Calculated properties

HSE03 gives monoclinic Mo<sub>2</sub>V<sub>2</sub>S<sub>5</sub>Te<sub>3</sub> in No. 8 an electronic density of states near the Fermi level (within about 0.4 eV) of 0.371 states/eV per atom.
As measured, AgGaS2 (I-42d) has a band gap of 2.62 eV (298 K). B1WC gives chalcopyrite AgGaS2 in I-42d a calculated E<sub>gap</sub> of 2.09 eV.
r²SCAN gives trigonal LaNiO<sub>6</sub>At in No. 149 a calculated largest spacing between adjacent energy levels near the Fermi level of 0.688 eV and a calculated energy of the lowest unoccupied state relative to the highest occupied state of 0.413 eV.
r²SCAN gives Ni substituting for Au in TiAu4 in C2/m (1 in 24) a substitutional energy of -0.08 eV.
HSE predicts that the neutral Pt vacancy (4-fold site) in monoclinic Sr<sub>2</sub>Pt<sub>4</sub>Si<sub>3</sub> in No. 5 (36 atoms/cell) (remark: doubtful: the cells may differ in a second way, such as a distortion that only some of them made, so their differences needn't come from the stated change) has an electronic density of states near the Fermi level (within about 0.4 eV) of 0.363 states/eV per atom.
SOGGA gives orthorhombic CaSnCd<sub>2</sub>O<sub>4</sub> in No. 25 (remark: doubtful: it relaxed to a cell whose proportions differ from the given one's by over 8%) a highest Γ-point phonon frequency of the simulation cell of 512.3 cm^-1.
HSE gives the (11-20) surface of In2AlN3 in P-3m1 (7.9 Å film) (remark: doubtful) a work function φ of 4.82 eV.
r2SCAN+SOC gives the (11-20) surface of LuCuSi in P63/mmc (4.1 Å film) a calculated E<sub>g</sub>^dir of 0.617 eV.
In the lab, PbO (P4/nmm) shows a volume of 19.68 Å³/atom (77 K, diffraction). SevenNet-0 (machine-learned potential) predicts that cubic lead(II) oxide (PbO) in No. 225 has an atomic volume of 18.4 Å^3/atom.
TM gives a (110)-oriented surface of tetragonal NiAgAl<sub>2</sub> in No. 123 (10.2 Å thin film) a work function φ of 4.66 eV.
r²SCAN gives a (010)-oriented surface of orthorhombic MgZrNi<sub>2</sub> in No. 38 (10.1 Å thin film) a specific surface energy of 1.73 J m⁻².
GGA-PBEsol gives orthorhombic TiPdP in No. 62 a θ<sub>D</sub>^el of 437.0 K.
HSE gives Ga2AlN2P in Imm2 a calculated largest spacing between adjacent energy levels near the Fermi level of 1.030 eV and a calculated energy of the lowest unoccupied state relative to the highest occupied state of 1.030 eV.
HSE predicts that a neutral Co-on-Ti antisite (13-fold site) in monoclinic Ti<sub>5</sub>Co<sub>2</sub> in No. 15 (28 atoms/cell) (remark: doubtful: the average over energy may be far from the value at the Fermi level itself, and can even change the other way) has an electronic density of states near the Fermi level (within about 0.4 eV) of 0.486 states/eV per atom.
LDA gives S substituting for Se (site 1 of 3) in a sheet of W<sub>2</sub>Se<sub>3</sub>Te (dopant: S, 16.7%) (remark: doubtful) an electron affinity χ of 5.36 eV.
r²SCAN gives Cu substituting for Pt in tetragonal NbRuPt<sub>2</sub> in No. 123 (dopant: Cu, 12.5%) an a of 3.844 Å, a c-axis lattice parameter of 4.052 Å, an average bond length at the dopant site (12 nearest neighbors) of 2.737 Å and an atomic volume change ΔΩ/Ω<sub>0</sub> of -1.146 %.
GGA-PBEsol predicts that a neutral Sb-on-As antisite (site 1 of 3) in monoclinic Ga<sub>4</sub>BAs<sub>3</sub>Sb<sub>2</sub> in No. 8 (30 atoms/cell) has a calculated largest spacing between adjacent energy levels near the Fermi level of 0.255 eV and a calculated energy of the lowest unoccupied state relative to the highest occupied state of 0.255 eV.
r2SCAN+rVV10 gives tetragonal NbPd<sub>3</sub>Zn<sub>2</sub> in No. 123 a formation energy from the elements of -0.52 eV/atom.
r²SCAN predicts that Zr substituting for Ti (6-fold site) in titanium dioxide(B) in No. 12 (1/12 substitution) has a substitutional energy of -0.80 eV.
HSE gives B substituting for N in rhombohedral AgNCO in No. 148 (1/12 substitution) a substitutional energy of -0.02 eV.
PBEsol+DMFT predicts that tetragonal Ca<sub>4</sub>Fe<sub>4</sub>P<sub>4</sub>CN<sub>3</sub> in No. 107 has a max. long-lived d moment (PM state) of 0.229 μB, a largest instantaneous d-shell magnetic moment of 1.636 μB and a quasiparticle mass renormalization of 1.413.
r2SCAN+rVV10 gives a (110)-oriented surface of cubic MgNbCo<sub>2</sub> in No. 225 (8.4 Å thin film) a specific surface energy of 2.37 J m⁻².
r²SCAN predicts that the neutral W vacancy in orthorhombic TaWSe<sub>3</sub>Te in No. 44 (24 atoms/cell) has an electronic density of states near the Fermi level (within about 0.4 eV) of 0.461 states/eV per atom.
SevenNet-0 (machine-learned potential) gives Pd substituting for Pt (next to 4 Al, 4 Ni and 4 Pt) in monoclinic Pt<sub>4</sub>Ni<sub>3</sub>Al<sub>2</sub> in No. 12 (1/16 substitution) a substitutional energy of 0.14 eV.
HSE gives orthorhombic vanadium monoboride (VB) in No. 62 a bulk modulus B of 305 GPa.
HSE gives AlB2-type MgB2 in P6/mmm an electronic density of states near the Fermi level (within about 0.4 eV) of 0.179 states/eV per atom.
LDA predicts that trigonal W<sub>2</sub>AlInO<sub>8</sub> in No. 164 has a reciprocal of the direction-averaged inverse hole effective mass of 2.507 m₀.
Experimentally, MgGeO3 (C2/c) has a volume of 10.88 Å³/atom (293 K, diffraction). r²SCAN predicts that post-perovskite magnesium metagermanate has an atomic volume of 9.1 Å^3/atom.
PET-OMat-S (machine-learned potential) predicts that the neutral Au vacancy (13-fold site) in tetragonal Au<sub>4</sub>Ag<sub>3</sub>Al in No. 123 (32-atom supercell, elemental reference states) has a formation energy E<sub>f</sub> of 0.71 eV.
HSE predicts that orthorhombic HfTa<sub>5</sub>Mo<sub>6</sub> in No. 71 has an electronic density of states near the Fermi level (within about 0.4 eV) of 0.784 states/eV per atom.
HSE gives a (100)-oriented surface of tetragonal Ta<sub>6</sub>VFe in No. 139 (8.9 Å thin film) a work function φ of 4.84 eV.
GGA-PBEsol gives cubic WIr<sub>3</sub> in No. 221 a formation energy from the elements of -0.28 eV/atom.